Calculated properties

Compound & Symmetry & measured & Method & Remark & Result \\
\hline
AgY$_4$Na$_3$Se$_2$S$_6$ & R$\bar{3}$m & - & HSE06 hybrid DFT & - & calculated smallest valence-to-conduction band separation at the same k-point 3.06 eV; calculated fundamental gap including spin–orbit effects 2.86 eV \\
CsNaTl6Sr12O16 & P3m1 & - & r2SCAN+rVV10 & - & net magnetic moment μ 0.00 μB per atom \\
(100)-oriented Ti$_7$LaSrRb$_{31}$O$_{32}$ surface & P1 & - & r2SCAN meta-GGA & may be polar & surface energy σ 0.46 J/m² \\
SnRh$_2$Te & P2$_1$/c & - & r2SCAN+rVV10 & - & crystallographic density D$_x$ 9.83 g/cc; E$_{hull}$ (compound itself excluded from the hull) 45 meV atom⁻¹; cohesive energy per atom 4.84 eV atom⁻¹; electronic density of states at the Fermi level N(E$_F$) 0.48 per eV per atom \\
Ti2Pd2Pt & Cmcm & - & r2SCAN meta-GGA & - & E$_f$ -0.79 eV atom⁻¹ \\
SmRu2Si2 & I4/mmm & - & DFT-LDA & - & crystallographic density D$_x$ 8.34 g/cc; electronic density of states at the Fermi level N(E$_F$) 0.48 per eV per atom \\
Ac$_3$NaGeTe$_3$ & I4$_1$32 & - & HSE06 hybrid DFT & - & calculated smallest valence-to-conduction band separation at the same k-point 0.71 eV \\
Y$_2$CaO$_4$ & Pnma & - & r2SCAN meta-GGA & - & crystallographic density D$_x$ 4.85 g/cc; E$_{hull}$ (compound itself excluded from the hull) 60 meV atom⁻¹; cohesive energy per atom 6.72 eV atom⁻¹ \\
(11$\bar{2}$3)-oriented AlFe$_4$Si$_3$ surface & R3 & - & r2SCAN meta-GGA & - & r²SCAN adsorption energy E$_{ads}$ of molecularly adsorbed NH$_3$ -1.08 eV \\
CrTbSi & Pnma & - & r2SCAN meta-GGA & - & lowest formation energy of an A$_B$ + B$_A$ antisite defect pair 2.33 eV \\
(101)-oriented NiWB$_2$ surface & Cmcm & - & r2SCAN meta-GGA & - & vacuum work function 4.92 eV \\
BaPbAl4O2(BO3)4 & P-1 & - & r2SCAN meta-GGA & - & B$_0$ 51 GPa \\
CuReO4 & P21/c & CuReO4 (I41cd): bulk modulus = 26 GPa (295 K, synchrotron X-ray diffraction in a diamond anvil cell with helium) & r2SCAN+U & - & B$_0$ 55 GPa \\
tin sesquioxide & Iba2 & - & HSE06 hybrid DFT & - & calculated smallest valence-to-conduction band separation at the same k-point 2.53 eV; calculated fundamental gap including spin–orbit effects 2.29 eV \\
(10$\bar{1}$)-oriented Ta$_2$VO$_{15}$As$_3$ surface & Cc & - & r2SCAN+rVV10 & - & electron affinity χ from a semilocal functional 6.81 eV; semilocal IP 9.06 eV \\
K4Li3Tl2Ga3F18 & P-3m1 & - & DD-r2SCANH with spin-orbit coupling & - & E$_g$^dir − E$_g$ (DD-r2SCANH) 0.04 eV \\
MoO2 & Pnma & - & HSE06 hybrid DFT & - & calculated smallest valence-to-conduction band separation at the same k-point 1.64 eV \\
CsZr2BTe2 & P-3m1 & - & r2SCAN+rVV10 & - & crystallographic density D$_x$ 6.30 g/cc; E$_{hull}$ (compound itself excluded from the hull) 196 meV atom⁻¹; cohesive energy per atom 4.93 eV atom⁻¹; electronic density of states at the Fermi level N(E$_F$) 0.23 per eV per atom \\
W$_{31}$V$_2$Zr$_{15}$O$_{128}$ & R3 & - & r2SCAN meta-GGA & - & volume per atom 17.6 Å³/atom \\
Al$_2$GaSe$_3$ & P$\bar{3}$c1 & - & G0W0 with spin-orbit coupling & - & calculated energy gap 2.60 eV \\
In$_3$Sc$_8$Ca$_3$S$_{16}$ & R$\bar{3}$m & - & r2SCAN meta-GGA & - & net magnetic moment μ 0.00 μB per atom \\
Pt2SnGe & P-6m2 & - & r2SCAN meta-GGA & - & B$_0$ 152 GPa \\
RhRuGe$_3$ & P$\bar{4}$c2 & - & r2SCAN meta-GGA & - & volume per atom 15.5 Å³/atom \\
Pt$_4$Cu$_3$CaO$_{12}$ & Im$\bar{3}$ & - & r2SCAN meta-GGA & the crystal is unstable & energy required to liberate one O$_2$ molecule -0.60 eV per molecule \\